First-principles data

PBE run on gamma-Li3AsO4 (Pnma) finished: V/N = 11.1 Å³ per atom
RPBE run on BTaC2 (#186) (remark: without LO-TO splitting) finished: highest optical phonon frequency at Γ = 849 1/cm
LDA run on aluminium nitride (#194) finished: theoretical direct gap Eg,dir = 5.171 eV; vs measured: AlN (F-43m): smallest direct gap 5.93 eV (film, spectroscopic ellipsometry)
PBEsol run on GaB4P5 (Cm), +1.2% biaxial strain in the (001) plane finished: directional harmonic mean hole mass ⟨1/mh*⟩⁻¹ = 0.311 m_e, strain energy = 3.749 meV/atom, average in-plane stress (tensile positive) = 3.868 GPa
vdW-DF-cx run on titanium vanadium silicide TiVSi4 (#38) finished: density of electronic states g(E) within roughly 0.2 eV on either side of the Fermi level = 0.499 states/eV per atom
PBEsol run on In2GeSiO7 (#8), -2% biaxial strain in the (001) plane finished: V/N = 12.1 Å³ per atom
PBE run on zirconium ruthenium nitride ZrRuN2 (#166), +1% biaxial strain in the (0001) plane finished: lattice strain Δd/d0 of the (0001) planes = -0.777 %
r2SCAN run on scandium titanium oxide ScTiO3 (#167) finished: enthalpy of formation = -3.33 eV atom⁻¹